Calculated properties

In experiments on bulk Li2O (Fm-3m), the band gap is 8.0 eV. At the HSE12s level, a (001) slab of anticotunnite Li2O (11.7 Å thick film) shows a theoretical electronic band gap of 4.0 eV.

According to r2SCAN+SOC, a (010) slab of Rh5V (space group Cmmm, No. 65) (11.2 Å thick film) has a theoretical electronic band gap of 0.0 eV.

According to DFT-PBEsol, a (11-20) slab of SnInCu6 (space group P-6m2, No. 187) (13.6 Å thick film) has a theoretical electronic band gap of 0.0 eV.

At the DFT-HSE06 level, the (010) surface of Ca2CuGe2 (space group C2/m) (8.6 Å film) shows a theoretical electronic band gap of 0.0 eV.